DFT-PBE gives the (0001) surface of Co2AlSi2 (space group P-3m1) (13.9 Å film) a mean nearest-neighbour distance of 2.313 angstrom, a distance between the top and bottom atomic planes of the slab of 12.35 angstrom and a minimum nearest-neighbour distance of 2.247 angstrom.

DFT-PBEsol gives a substitutional Zn impurity at the Sc site (site 5 of 5) in InSc5N5Sb (space group P3m1) (1-in-15 replacement) a unit-cell parameter a of 3.504 angstrom, a cell parameter along the c axis of 18.27 angstrom, an average distance from the dopant site to its 4 nearest neighbors of 2.068 angstrom and a relative variation of the volume per atom of -0.343 %.

DFT-r2SCAN predicts that the WGeSi(0 1 0) surface (space group Fmm2) (film thickness 7.0 Å) (remark: doubtful: it includes the strain energy of another functional's geometry) has a surface energy per unit area of 2.05 J m-2.

DFT-PBE predicts that the neutral N vacancy (site 3 of 4) in YSc2N3 (space group P2/m) (24-site supercell, all Δμ = 0 relative to the elemental phases) has a formation energy of 3.26 eV.

DFT-PBEsol gives PtPd3Ni2Si3 (space group Amm2) an incompressibility of 212 GPa.

DFT-PBEsol gives a neutral Ge-on-Si antisite (site 1 of 2) in Si2CGe (space group Pmc2_1) (32 atoms per supercell) a mean density of states in a window of roughly ±0.4 eV centred on EF of 0.104 states/eV per atom.

DFT-PBEsol predicts that Ni6PGa2 (space group P-62m) has a mean density of states in a window of roughly ±0.4 eV centred on EF of 0.457 states/eV per atom.

DFT-PBE gives B2 NiAl a mean density of states in a window of roughly ±0.4 eV centred on EF of 0.432 states/eV per atom.

DFT-PBEsol predicts that HfMoN2 (space group P-6m2) has a unit-cell parameter a of 3.606 angstrom, a cell parameter along the c axis of 4.382 angstrom, a ρ of 10.18 g/cm^3, a mean nearest-neighbour distance of 2.082 angstrom and a minimum nearest-neighbour distance of 2.082 angstrom.

SevenNet-l3i5 (machine-learned potential) gives Al3Ga3PN5 (space group P1) an isotropic shear modulus μ (Hill approximation) of 71.46 GPa, an E_Hill of 184.6 GPa, a max. Γ phonon freq. (computed cell) of 652.0 cm^-1, an excess enthalpy over a mechanical mixture of Cm Ga6PN5 and Cm Al6PN5 of 1.481 meV atom⁻¹, a Poisson's ratio (Hill) of 0.291 and a Vickers hardness predicted by an empirical model of 10.79 GPa.

DFT-PBEsol predicts that KNa2N9 (space group C2/m) has an incompressibility of 23 GPa.

SCAN gives rock salt ScS (remark: doubtful: it includes the strain energy of another functional's geometry) a ΔHf of -2.15 eV atom⁻¹. Measurements on it find a formation enthalpy of -413 kJ/mol (powder, 298 K, mass-loss Knudsen effusion).